r²SCAN run on Mg2HgP2 (space group P3m1) finished: atomic volume = 19.9 Å³ per atom
GGA-PBEsol run on alpha-quartz silica, at 3 GPa finished: atomic volume = 11.9 Å³ per atom; vs expt.: SiO2 (P3121) at ambient pressure: volume 12.58 Å³/atom (diffraction)
SOGGA11 run on ScGaF6 (space group Fm-3m) finished: atomic volume = 16.1 Å³ per atom
r2SCAN+D3(BJ) run on gamma-indium monoselenide (space group R3m), -1.6% uniaxial strain along [11-20] finished: atomic volume = 29.4 Å³ per atom
r²SCAN run on BaCuZnIn (space group R3m) finished: atomic volume = 26.3 Å³ per atom
r²SCAN run on Cs3KAg4O4 (space group P1) finished: atomic volume = 28.9 Å³ per atom
r²SCAN run on NbW2 (space group Cmme) finished: atomic volume = 16.5 Å³ per atom
GGA-PBEsol run on Na2HOCl (space group P21/m) finished: atomic volume = 15.0 Å³ per atom
PET-OMAD-S (machine-learned potential) run on Ta8Al (space group I4/mmm), -1% biaxial strain in the (001) plane finished: atomic volume = 17.3 Å³ per atom
GGA-PBEsol run on ScRhCuSi (space group F-43m) finished: atomic volume = 14.0 Å³ per atom
r2SCAN+D3(BJ) run on Ga4TeSeS2 (space group Cm) finished: atomic volume = 24.9 Å³ per atom
optB88-vdW run on K3Bi3Te2SSe3 (space group Cm) finished: atomic volume = 32.6 Å³ per atom
MACE-MPA-0 (machine-learned potential) run on CsBr3 (space group R-3m) finished: atomic volume = 42.2 Å³ per atom
HSE run on Cs2KIrO6 (space group Fm-3m) finished: atomic volume = 18.6 Å³ per atom
HSE06+D3(BJ) run on Li2TeSeO6F2 (space group Cm) finished: atomic volume = 13.9 Å³ per atom
PET-OMat-S (machine-learned potential) run on ScTiMn4 (space group F-43m) finished: atomic volume = 13.2 Å³ per atom